Simulation summary

DFT (LDA) run on O6Pb2SnTi (Pmm2) finished: CBM effective mass = 0.76 mₑ
DFT (LDA) run on CdMg2O3 (C2/m), -1.5% biaxial strain in the (100) plane finished: reciprocal of the direction-averaged inverse hole effective mass = 1.326 mₑ, energy difference ΔE with respect to the unstrained lattice = 5.091 meV atom⁻¹, average in-plane stress (σ_xx + σ_yy)/2 (tensile > 0) = -5.376 GPa
SevenNet-0 (machine-learned potential) run on InN4Sc2Y (Pmm2), +2.4% biaxial strain in the (001) plane, other dimensions held finished: energy difference ΔE with respect to the unstrained lattice = 18.82 meV atom⁻¹, average in-plane stress (σ_xx + σ_yy)/2 (tensile > 0) = 9.470 GPa
DFT-r2SCAN run on Ga2In2SeTe3 (Pmm2), at 4.5 GPa finished: cell length a = 4.092 Å, b lattice parameter = 5.868 Å, lattice parameter c = 8.255 Å, D_calc = 6.961 g/cm³, mean nearest-neighbour (NN) spacing = 2.842 Å
DFT-PBE run on TiSi (Cmmm), +2% biaxial strain in the (100) plane finished: atomic volume = 14.9 Å³/atom
DFT-r2SCAN run on ordered ZrS1.25Se0.75, sheet, +0.8% biaxial strain in its plane finished: ionization energy = 6.31 eV
DFT-PBE run on NbO4Ru (Cmmm), -1.2% biaxial strain in the (001) plane finished: maximum distance from Ru to its first-shell neighbors = 2.032 Å, out-of-plane strain normal to (001) = 1.629 %
SevenNet-0+D3(BJ) (machine-learned potential) run on HfO8Ti2V (Cm), +3% biaxial strain in the (001) plane finished: atomic volume = 13.1 Å³/atom
DFT-PBEsol run on Sn2SeTe, sheet, +3% biaxial strain in its plane (remark: doubtful: the k-points may have missed a band edge, or a crossing of bands) finished: conduction band minimum below the vacuum level = 3.65 eV
DFT (LDA) run on LiSbTe2 (C2/m) finished: atomic volume = 27.2 Å³/atom
non-SCC DFTB (tight binding) run on alpha-cristobalite SiO2 (P41212), -1% uniaxial strain along [110] finished: atomic volume = 13.4 Å³/atom; vs experiment: unstrained SiO2 (P41212): volume = 14.27 Å³/atom (296 K, diffraction)
PET-OMAD-S+D3(BJ) (machine-learned potential) run on Bi2TeSe (P3m1) finished: heat of formation = -0.25 eV/atom